DFT results

When TaSb2 [C2/m] is calculated with r2SCAN, the Ta 5d orbital occupancy per atom is 4.2, the occupied Ta 5d band center relative to the Fermi level is -2.48 eV, the Sb 5s orbital occupancy per atom is 1.6, the occupied Sb 5s band center relative to the Fermi level is -9.71 eV, the Sb 5p orbital occupancy per atom is 3.4 and the occupied Sb 5p band center relative to the Fermi level is -3.45 eV.

When BiNa$_2$KCl$_6$ [R3] is calculated with r2SCAN+rVV10, the calculated direct gap E$_g$^dir is 4.55 eV and the calculated band gap in the presence of spin-orbit coupling is 3.44 eV.

When Tl$_6$Ge$_2$O$_7$ [P-3] is calculated with r2SCAN, the formation energy from the elements is -1.23 eV atom⁻¹.

We ran r2SCAN on Ir$_2$AgS$_4$ [Fd-3m] and found that its cell volume per atom is 18.6 Å³ per atom.

When SrYZn2 [P4/mmm] is calculated with r2SCAN, the EFG tensor eigenvalue V$_{zz}$ for Zn is -0.60 ×10²¹ V/m², the asymmetry parameter η of the Zn EFG tensor is 0.00, the Zn NQCC (absolute value) is 1.77 MHz and the maximum zinc nuclear quadrupole resonance (NQR) frequency is 0.531 MHz.

When K2LuCO7P [P21/m] is calculated with r2SCAN, the formation energy from the elements is -2.55 eV atom⁻¹.

We ran r2SCAN on Pt$_2$K$_3$O$_6$ [R-3] and found that its magnetic moment per atom is 0.09 μB per atom.

We ran r2SCAN+rVV10 on C$_6$H$_{12}$N$_2$O$_5$ [C2/c] and found that its d$_{NN}$(H–N) is 1.01 Å, its d$_{NN}$(C–H) is 1.09 Å and its d$_{NN}$(C–O) is 1.23 Å.

When LaI2Cl [Cmcm] is calculated with r2SCAN+rVV10, the d$_{NN}$(La–Cl) is 2.80 Å and the d$_{NN}$(La–I) is 3.31 Å.

We ran r2SCAN+U on Os$_2$NiSr$_3$O$_9$ [P-3m1] and found that its average Bader volume per Sr atom is 15.9 Å3, its average Bader volume per Ni atom is 8.1 Å3, its average Bader volume per Os atom is 10.3 Å3 and its average Bader volume per O atom is 12.0 Å3.

When V14MoAl [Cmmm] is calculated with r2SCAN, the EFG tensor eigenvalue V$_{zz}$ for Mo is 6.54 ×10²¹ V/m², the asymmetry parameter η of the Mo EFG tensor is 0.61, the Mo NQCC (absolute value) is 3.48 MHz, the maximum molybdenum nuclear quadrupole resonance (NQR) frequency is 0.983 MHz, the EFG tensor eigenvalue V$_{zz}$ for Al is -0.46 ×10²¹ V/m² and the asymmetry parameter η of the Al EFG tensor is 0.10.

We ran r2SCAN on In$_2$ZrSc [Pmmm] and found that its EFG tensor eigenvalue V$_{zz}$ for Sc is -1.65 ×10²¹ V/m², its asymmetry parameter η of the Sc EFG tensor is 0.59, its Sc NQCC (absolute value) is 8.79 MHz, its maximum scandium nuclear quadrupole resonance (NQR) frequency is 1.81 MHz, its EFG tensor eigenvalue V$_{zz}$ for Zr is -5.10 ×10²¹ V/m² and its asymmetry parameter η of the Zr EFG tensor is 0.70.

We ran r2SCAN on Al$_3$Na$_4$Ge$_3$O$_{12}$Cl [P-43n] and found that its Al 3p orbital occupancy per atom is 0.7, its occupied Al 3p band center relative to the valence band maximum is -2.56 eV, its Ge 4s orbital occupancy per atom is 0.5, its occupied Ge 4s band center relative to the valence band maximum is -6.54 eV, its Ge 4p orbital occupancy per atom is 1.0 and its occupied Ge 4p band center relative to the valence band maximum is -3.38 eV.

When Sr3Pd8Au [R-3m] is calculated with r2SCAN, the plasma frequency ω$_p$ is 2.57 eV, the Fermi-surface rms average of v$_F$ is 3.05 ×10⁵ m/s, the ρλ is 28.2 ×10⁻¹⁶ Ω m², the plasma frequency along the direction where it is lowest is 1.82 eV, the largest principal value of ω$_p$ is 2.87 eV and the best-axis ρλ is 22.7 ×10⁻¹⁶ Ω m².

When MgTe [P4/m] is calculated with r2SCAN+rVV10, the energy above the ground-state hull is 120 meV per atom, the cohesive energy (E$_{coh}$) is 3.07 eV atom⁻¹, the ρ is 2.94 g cm⁻³ and the energy of formation including the spin-orbit interaction is -0.900 eV atom⁻¹. When MgTe (P63mc) is measured, the formation enthalpy is -1.08 eV/atom (powder, tabulated experimental enthalpy). When MgTe (phase not stated) is measured, the cohesive energy is 2.86 eV per atom (heats of formation). When MgTe (wurtzite, P63mc) is measured, the density is 3.85 g/cm³.

We ran r2SCAN on Zn$_3$CuY$_3$ [C2/m] and found that its hyperbolic bandwidth is 0.00 eV and its mean ε2 over 800–2500 nm (interband only, no Drude term) is 46.

We ran r2SCAN on AlIrNiTi [F-43m] and found that its energy above the ground-state hull is 0.0 meV per atom, its cohesive energy (E$_{coh}$) is 5.89 eV atom⁻¹, its ρ is 10.01 g cm⁻³ and its energy of formation including the spin-orbit interaction is -0.868 eV atom⁻¹.

We ran r2SCAN on Sc4Ir5In [P4/mmm] and found that its absorptive part of the interband relative permittivity at 3 eV is 7.4 and its absorptive part of the interband relative permittivity at 5 eV is 18.

When ordered W$_{0.5}$Mo$_{0.5}$Se$_{0.5}$S$_{1.5}$ [P3m1] is calculated with r2SCAN+rVV10 shifted to the HSE06 gap, the ordinary index n$_o$ at 589 nm (E ⊥ c) is 4.75 and the index of refraction along c at a wavelength of 589 nm is 3.20.

When Bi$_3$Pt$_2$Ca$_2$ [C2/m] is calculated with r2SCAN+rVV10, the cell volume per atom is 25.3 Å³ per atom.

When AlNi$_5$P$_2$ [Immm] is calculated with r2SCAN, the cell volume per atom is 11.7 Å³ per atom.

We ran r2SCAN on SnHoGe [Cmcm] and found that its Re(ε) at 633 nm is -2.0 and its ε$_2$ at 633 nm is 18.

When Ru$_2$MgAs$_2$ [I4/mmm] is calculated with r2SCAN, the unscreened Drude plasma energy is 3.94 eV, the lowest unscreened intraband plasma energy over electric-field directions is 3.76 eV, the energy of the lowest plasmon mode is 18.09 eV, the solar absorptance at zero transmittance is 54 %, the VLT (10 nm film) is 27 % and the hyperbolic bandwidth is 0.00 eV.

We ran r2SCAN on DyCo6Ge6 [P6/mmm] and found that its Ge 4p orbital occupancy per atom is 2.9 and its occupied Ge 4p band center relative to the Fermi level is -4.17 eV.

We ran r2SCAN+U on MoF3 [Pm-3m] and found that its avg. spin mag. moment per Mo (own + induced) is 3 μ_B.

We ran r2SCAN+rVV10 on La3ScSe4 [Cmmm] and found that its unscreened Drude plasma energy is 4.80 eV, its lowest unscreened intraband plasma energy over electric-field directions is 4.61 eV, its energy of the lowest plasmon mode is 11.39 eV, its Q$_{LSP}$ (−ε′/ε″) at 633 nm is 0.67, its solar absorptance at zero transmittance is 43 % and its VLT (10 nm film) is 74 %.

We ran r2SCAN on AgCu$_4$Y$_5$ [P4/mmm] and found that its bulk modulus K is 74 GPa.

We ran r2SCAN on CdCa$_2$SrF$_8$ [Pmmm] and found that its electron band mass is 0.68 m_0.

We ran r2SCAN+rVV10 on MoK$_2$CsS$_4$ [Fmm2] and found that its formation energy from the elements is -1.16 eV atom⁻¹.

We ran r2SCAN+rVV10 on SrBr2·2H2O [C2/m] and found that its electron effective mass m$_e$* at 26° to [101] is 0.37 m_0, its effective mass of electrons along the crystallographic b axis is 0.40 m_0 and its electron effective mass m$_e$* at 6° to [10−1] is 0.45 m_0.

When NbKI$_3$Cl$_3$ [R3m] is calculated with r2SCAN+rVV10, the formation energy from the elements is -1.23 eV atom⁻¹.

When Hf2Zn2In [P4/mbm] is calculated with r2SCAN, the formation energy from the elements is -0.28 eV atom⁻¹.